We ran r2SCAN on LaAuO$_3$ in R$\bar{3}$c and found that its calculated density is 9.174 g/cc, its average nearest-neighbor distance is 2.194 Å, its lattice parameter a is 5.984 Å, its unit-cell parameter c is 13.44 Å and its ⟨d⟩ from the Au site to its 6 NNs is 2.148 Å.
When WIr$_3$O$_8$ in R$\bar{3}$ is calculated with r2SCAN, the calculated density is 12.47 g/cc, the average nearest-neighbor distance is 1.976 Å, the lattice parameter a is 6.923 Å, the unit-cell parameter c is 8.552 Å and the ⟨d⟩ from the W site to its 6 NNs is 1.958 Å.
We ran r2SCAN on ZnHfSiO$_5$ in C2/c and found that its calculated density is 5.657 g/cc, its average nearest-neighbor distance is 1.738 Å, its lattice parameter a is 7.654 Å, its lattice parameter b is 8.131 Å, its unit-cell parameter c is 7.619 Å and its conventional unit-cell parameter β is 119.4 °.
We ran PBEsol on MgPbSn$_4$Se$_3$S$_3$ in P2/m and found that its calculated density is 5.852 g/cc, its average nearest-neighbor distance is 2.809 Å, its lattice parameter a is 7.205 Å, its lattice parameter b is 4.100 Å, its unit-cell parameter c is 9.985 Å and its conventional unit-cell parameter β is 90.03 °.
We ran r2SCAN on In$_3$Ga$_2$AlAs$_6$ in Pmm2 and found that its calculated density is 5.208 g/cc, its average nearest-neighbor distance is 2.526 Å, its lattice parameter a is 4.158 Å, its lattice parameter b is 4.158 Å, its unit-cell parameter c is 17.71 Å and its ⟨d⟩ from the As site to its 4 NNs is 2.551 Å.
We ran r2SCAN on MnRh in Pm-3m (remark: not the ground state) and found that its calculated density is 9.333 g/cc, its average nearest-neighbor distance is 2.632 Å, its lattice parameter a is 3.040 Å and its ⟨d⟩ from the Rh site to its 12 NNs is 2.768 Å. As measured, it has a = 3.044 Å.
We ran HSE06+D3 on SrO$_4$Br$_2$ in Ccce and found that its calculated density is 4.127 g/cc, its average nearest-neighbor distance is 1.844 Å, its lattice parameter a is 6.105 Å, its lattice parameter b is 13.63 Å, its unit-cell parameter c is 6.022 Å and its ⟨d⟩ from the Br site to its 2 NNs is 1.714 Å.
When Ba$_2$SrCdS$_4$ in P2/m is calculated with r2SCAN, the calculated density is 4.432 g/cc, the average nearest-neighbor distance is 2.977 Å, the lattice parameter a is 7.463 Å, the lattice parameter b is 4.305 Å, the unit-cell parameter c is 7.486 Å and the conventional unit-cell parameter β is 110.1 °.